Crystal, Space group, System, Functional, Remark, Result, measured
Hf2ZrTa3Fe6, Cmmm, -, optB88-vdW, -, average DOS within approximately ±0.4 eV of the Fermi level 0.761 states/eV per atom; DOS spin polarization near EF 50.69 %; highest spin moment of any atom 0.742 μ_B, -
ordered Sc0.2Al0.8N, I-4m2, -, MS0, -, computed minimum direct band gap 3.110 eV, "Sc0.2Al0.8N (alloy, P63mc): band gap = 5.0 eV (film, absorption edge from spectroscopic ellipsometry)"
RhPd, R-3m, -, PBEsol, -, "ρλ figure of merit for basal-plane transport 4.037 10⁻¹⁶ Ω m²; bulk resistivity × MFP, c direction 3.878 10⁻¹⁶ Ω m²", -
Cs4Sn3PbSb4, P3m1, -, r2SCAN, -, E_f -0.44 eV atom⁻¹, -
CuCdAlS3, Cm, (001) in-plane biaxial strain of +1%, PBEsol, without LO-TO splitting, ω_max(Γ) 459 cm⁻¹, -
indium monotelluride, C2/m, in the InSe lattice, MACE-MPA-0+D3(BJ) (machine-learned potential), without LO-TO splitting, ω_max(Γ) 217 cm⁻¹, -
La3TlIn, Imm2, -, PBEsol, -, "average DOS within approximately ±0.4 eV of the Fermi level 1.023 states/eV per atom; highest Γ-point phonon frequency of the simulation cell 139.2 cm⁻¹; energy of mixing ΔE_mix (reference states: La3In2 and La3Tl2, both in space group Immm) 0.935 meV per atom", -
Nb2O2IBr3, P1, +2% uniaxial strain along [010], rVV10, -, frequency of the lowest Γ-point optical mode (negative values denote imaginary frequencies) 61.04 cm⁻¹, -
CdPb3SeTe3, R3m, -, PBEsol, -, atomic volume 30.4 Å3/atom, -
hexagonal boron nitride, -, shear strain of +4.5% between the [0001] and [1-100] directions, r2SCAN+rVV10, -, elastic strain energy 0.333 meV per atom; shearing stress (τ) 0.271 GPa, -
cadmium silicon phosphide chalcopyrite, -, -, RPA@r2SCAN, -, E_f -0.26 eV atom⁻¹, formation enthalpy = -108.8 kJ/mol
WPt2Ni, Pmmm, -, LDA, -, E_f -0.26 eV atom⁻¹, -